First-principles data

Task: estimate the SevenNet-l3i5 (machine-learned potential) result for the (100) surface of UPTe in I4/mmm (4.0 Å film).
Answer: surface formation energy 0.8 J/m²

Task: estimate the DFT-PBEsol result for delafossite copper(I) gallium oxide in R3̄m.
Answer: calculated widest band gap in the vicinity of the Fermi level 0.930 eV and calculated E_LUMO − E_HOMO 0.930 eV
In experiments on CuGaO2 (R-3m), the band gap is 2.55 eV (powder, optical absorption).